{"formula": "InGa2PAs2(11-20) slab", "sg": "P3m1", "case": "thickness t = 8.1 Å", "xc": "PBE+D3(BJ)", "computed band gap [eV]": 1.13}
{"formula": "Ba4Sr", "sg": "I4/m", "xc": "PET-MAD-S 1.6 (machine-learned potential)", "volume [Å³/atom]": 61.2}
{"formula": "KTlAg6Se4", "sg": "Cm", "xc": "DFT-PBE", "energy of mixing from KAg3Se2 and TlAg3Se2 in the C2/m structure [meV/atom]": -0.565}
{"formula": "R-Nb2O5", "sg": "C2/m", "xc": "DFT-PBE", "volume [Å³/atom]": 14.3, "measured": "volume 14.64 Å³/atom (diffraction)"}
{"formula": "CsLuS2(11-20) slab", "sg": "P63/mmc", "case": "thickness t = 9.9 Å", "xc": "rSCAN", "electron affinity [eV]": 1.66}
{"formula": "Cs2SeBr6(111) slab", "sg": "Fm-3m", "case": "thickness t = 18.5 Å", "xc": "DFT-r2SCAN", "mean distance to the nearest neighbour [Å]": 2.865, "distance between the film's outermost nuclei [Å]": 15.59, "shortest distance between two atoms [Å]": 2.584}
{"formula": "PdPt(100) slab", "sg": "P4/nmm", "case": "thickness t = 5.5 Å", "xc": "DFT-r2SCAN", "density of states within about 0.2 eV of the Fermi level [states/eV per atom]": 1.831}
{"formula": "K2PdC2", "sg": "P-3m1", "case": "neutral V(Pd), pure-element reservoirs, 30-atom supercell", "xc": "SevenNet-l3i5 (machine-learned potential)", "defect formation energy [eV]": 1.68}
{"formula": "Au3Cu", "sg": "P4/mmm", "case": "Cd(Cu), on 1 of 8 sublattice sites", "xc": "DFT-PBEsol", "lattice constant a [Å]": 2.867, "lattice constant c [Å]": 7.706, "mean distance from the doped site to its 12 nearest neighbours [Å]": 2.796, "change in volume per atom [%]": 1.690}
{"formula": "PdNiSi2(001) slab", "sg": "P21/m", "case": "thickness t = 11.7 Å", "xc": "DFT-PBEsol", "surface energy [J/m2]": 1.93}
{"formula": "HfSnO4(010) slab", "sg": "Cmmm", "case": "thickness t = 10.3 Å", "xc": "DFT-PBE", "mean distance to the nearest neighbour [Å]": 2.035, "distance between the film's outermost nuclei [Å]": 9.610, "shortest distance between two atoms [Å]": 1.984}
{"formula": "Bi2Sb2SeTe5", "case": "neutral Te vacancy (site 3 of 5) in a sheet, 20-atom cell", "xc": "DFT-PBE", "largest spin moment on one atom [μB]": 0.000}
{"formula": "PbSn4SeTe4", "sg": "Fmm2", "xc": "DFT-PBE", "lattice constant c [Å]": 32.30}
{"formula": "Cu4InGa3O8", "sg": "P-3m1", "case": "Cl substituting for O (site 3 of 4), 12.5% Cl", "xc": "DFT-PBEsol", "computed gap between filled and empty levels [eV]": 0.000}
{"formula": "zinc-blende ZnSe(110) slab", "case": "thickness t = 10.0 Å", "xc": "DFT-PBEsol", "ionization energy [eV]": 5.66, "measured": "ionisation energy 6.82 eV ((110) face, photothreshold)"}
{"formula": "HgZn2SeTe2", "sg": "P3m1", "xc": "PET-MAD-S 1.6 (machine-learned potential)", "volume [Å³/atom]": 28.8}